Computed values

With PBE+D3, we obtain for trigonal BiSbS2 (P3m1) a calculated band gap of 0.0 eV.
Experimentally, Al0.5Ga1.5O3 (alloy, monoclinic beta, C2/m) has a band gap of 5.15 eV (film, XPS energy loss onset). Calculations on monoclinic Ga3AlO6 (Cm) (-1% uniaxial strain parallel to [001]) with HSE06@PBE yield a calculated band gap of 4.5 eV.
Calculations on rhombohedral CdZn6Se3Te4 (R3m) (ε_biax = +1% in the (0001) plane) with r²SCAN yield a calculated band gap of 0.6 eV.
With GGA-PBE, we obtain for NbRu (P63/mmc) a calculated band gap of 0.0 eV.
With PBE+D3(BJ), we obtain for cubic Hg2AuBi (F-43m) a calculated band gap of 0.0 eV.
With GGA-PBEsol, we obtain for a sheet of TaSnTe4 a calculated band gap of 0.0 eV.
In the lab, unstrained AgGaSe2 (chalcopyrite, I-42d) shows a band gap of 1.85 eV. With GGA-PBEsol, we obtain for chalcopyrite AGSe (ε_biax = -3.6% in the (001) plane, all other strains zero) a calculated band gap of 0.4 eV.
Experimentally, Cr3Si (Pm-3n) has a band gap of 0 eV (A15, metallic, no gap). Calculations on A15 trichromium silicide with TPSS yield a calculated band gap of 0.0 eV.
Experimentally, unstrained In0.75Ga0.25As (alloy, F-43m) has a band gap of 0.57 eV (12 K, band-to-band photoluminescence peak). With r²SCAN, we obtain for rhombohedral In3GaAs4 (R3m) (ε_biax = -0.8% in the (0001) plane) (remark: doubtful: the gap is so narrow that the bands may be crossed or inverted) a calculated band gap of 0.0 eV.
As measured, unstrained GeSe2 (amorphous) has an optical gap of 2.2 eV (optical absorption). With GGA-PBE, we obtain for orthorhombic germanium diselenide (Fdd2) (ε_biax = +0.75% in the (001) plane) a calculated band gap of 1.5 eV.
When unstrained Ti (P63/mmc) is measured, the band gap is 0 eV (a metal, no gap). Calculations on α-titanium (P6_3/mmc) (+2.25% uniaxial strain parallel to [0001]) with DFT-LDA yield a calculated band gap of 0.0 eV.
As measured, BaZr0.5Sn0.5O3 (alloy, Pm-3m) has a band gap of 4.2 eV (UV-vis diffuse reflectance at room temperature). Calculations on Ba2ZrSnO6 (Fm-3m) with BLYP yield a calculated band gap of 2.9 eV.